Crystal & Space group & Case & Method & Remark & Result & observed \\
\hline
stannite Cu$_2$HgGeS$_4$ & - & neutral sulfur vacancy defect, 32-atom supercell at +1.5% equibiaxial strain parallel to (001), pure elements as reservoirs & DFT-PBEsol & - & formation energy 1.7 eV & - \\
BiSbSeTe$_2$ & Cm, #8 & - & PBE+D3 & - & volume 32 Å³/atom & - \\
ordered WS$_{1.5}$Se$_{0.5}$ & Pm, #6 & sheet, 2-layer stack & MACE-MPA-0+D3(BJ) (machine-learned potential) & - & cleavage energy 0.5 J/m2 & - \\
ordered AlP$_{0.5}$As$_{0.5}$ & Cm, #8 & (0 1 0)-oriented surface, film thickness 9.9 Å & DFT (r2SCAN) & - & calculated band gap 1.2 eV & - \\
ordered Ga$_{0.5}$Al$_{0.5}$P & R3m, #160 & (11$\bar{2}$0)-oriented surface, film thickness 3.9 Å & DFT-PBEsol & - & ionization energy 5.8 eV & - \\
CaHfIrZn & F$\bar{4}$3m, #216 & (1 1 0)-oriented surface, film thickness 7.0 Å & RPBE & doubtful: it includes the strain energy of another functional's geometry & surface energy 1.0 J/m2 & - \\
ordered ZrGe$_{0.5}$Si$_{0.5}$S & P$\bar{4}$m2, #115 & - & DFT-PBEsol & - & lattice constant a 3.562 Å; lattice constant c 7.996 Å & - \\
ZnTe & F-43m & - & Stillinger-Weber (force field) & - & volume 28 Å³/atom & volume 28.22 Å³/atom (diffraction) \\
FeNiTe$_2$ & P$\bar{3}$m1, #164 & (11$\bar{2}$0)-oriented surface, film thickness 7.8 Å & PBE+rVV10L & doubtful: it includes the strain energy of another functional's geometry & surface energy 0.7 J/m2 & - \\
ordered InTe$_{0.5}$S$_{0.5}$ & - & sheet & DFT (r2SCAN) & - & formation energy -0.6 eV/atom & - \\
Ti$_3$IrSi$_4$ & Pm, #6 & neutral titanium vacancy defect (site 1 of 3), 32-atom cell, μ$_i$ = μ$_i$(pure element) & DFT (r2SCAN) & - & formation energy 2.0 eV & - \\
RbInS2 & I-42d & (110) surface, 10.4 Å film & DFT-PBEsol & - & mean distance to the nearest neighbour 2.619 Å; distance between the film's outermost nuclei 9.115 Å; shortest distance between two atoms 2.310 Å & - \\
MgGeAsP & I2$_1$2$_1$2$_1$, #24 & - & DFT-PBE & - & density 3.507 g/cm³; mean distance to the nearest neighbour 2.444 Å; lattice constant a 5.858 Å; lattice constant b 5.950 Å; lattice constant c 11.02 Å; mean distance from P to its 4 nearest neighbours 2.470 Å & - \\
HfWN$_2$ & P$\bar{6}$m2, #187 & phosphorus substituting for nitrogen, 1 out of 18 & DFT-PBE & - & lattice constant a 3.087 Å; lattice constant c 5.506 Å; mean distance from the doped site to its 7 nearest neighbours 2.515 Å; change in volume per atom 4.580 % & - \\
CdCuGeO4 & Pmc21 & - & MACE-MPA-0 (machine-learned potential) & - & formation energy -1.2 eV/atom & - \\
orthorhombic tridymite (silica) & C222$_1$, #20 & (1 1 0)-oriented surface, film thickness 13.0 Å & DFT (r2SCAN) & - & calculated band gap 2.6 eV & bulk SiO2 (quartz, P3121): band gap 9.0 eV (approximate) \\